{"compound": "NbO₂", "space_group": "I4₁/a", "system": "V_O⁰ defect (site 1 of 2), simulation box of 24 atoms", "method": "LAK", "computed largest E_g near the Fermi energy [eV]": 0.206, "computed energy gap between occupied and unoccupied states [eV]": 0.206, "experimental value": "NbO2 (distorted rutile (low-temperature tetragonal), I41/a): band gap 0.57 eV (film, 20 nm, FTIR reflectance and transmittance)"}
{"compound": "FeB-type MnB", "space_group": "Pnma", "system": "(001) surface, 8.1 Å film", "method": "r2SCAN", "total magnetic moment per atom [μB per atom]": 1.14}
{"compound": "CoNi₃Ge₂Si₂", "space_group": "Pm", "method": "PBE", "lattice parameter a [angstrom]": 5.289, "unit-cell parameter b [angstrom]": 3.340, "cell parameter along the c axis [angstrom]": 11.63, "theoretical density [g/cm³]": 7.052, "mean NN distance [angstrom]": 2.313, "interaxial angle β in the conventional cell [°]": 90.13}
{"compound": "Ca₂CdGe", "space_group": "Fmmm", "system": "Hf_Ca defect (14-fold site), doped with 25% hafnium", "method": "PBE", "remark": "doubtful: the average over energy may be far from the value at the Fermi level itself, and can even change the other way", "average DOS within approximately ±0.4 eV of the Fermi level [states/eV per atom]": 0.473}
{"compound": "CdZn₃O₄", "space_group": "P3m1", "system": "V_Cd⁰ defect, 32-atom cell, μ_i = μ_i(pure element)", "method": "PBE", "formation energy [eV]": 4.20}
{"compound": "WMo₂TiSe₈", "space_group": "P6̄m2", "system": "V_Mo⁰ defect, 36-atom cell, μ_i = μ_i(pure element)", "method": "MACE-MPA-0 (machine-learned potential)", "remark": "doubtful: it includes the strain energy of another functional's geometry", "formation energy [eV]": 3.54}
{"compound": "MgGe₃O₄", "system": "nanosheet", "method": "r2SCAN", "mean NN distance [angstrom]": 1.995, "thickness between the outermost atoms [angstrom]": 1.992, "lattice parameter a [angstrom]": 5.161, "mean Ge–neighbor distance (4 nearest neighbors) [angstrom]": 2.068}
{"compound": "A15 Zr₃Sn", "system": "Ge_Sn defect, doped with 25% germanium", "method": "WC", "average DOS within approximately ±0.4 eV of the Fermi level [states/eV per atom]": 1.239}
{"compound": "In₅As₂Sb₃", "space_group": "I4̄m2", "system": "(100) face, film thickness 6.9 Å", "method": "LDA", "electron affinity [eV]": 4.55}
{"compound": "SrCaZnWO₆", "space_group": "Pc", "method": "HSE06", "remark": "doubtful: it includes the strain energy of another functional's geometry", "mixing energy relative to Sr₂ZnWO₆ and Ca₂ZnWO₆ in the P21/c structure [meV atom⁻¹]": 10.19}
{"compound": "Au", "space_group": "Fm3̄m", "method": "PBE+SOC", "average DOS within approximately ±0.2 eV of the Fermi level [states/eV per atom]": 0.298, "avg. Fermi velocity v_F [10⁵ m/s]": 12.80}
{"compound": "NbBSi₂", "space_group": "R3m", "system": "(112̄0) face, film thickness 7.8 Å", "method": "PBE", "average DOS within approximately ±0.2 eV of the Fermi level [states/eV per atom]": 0.530}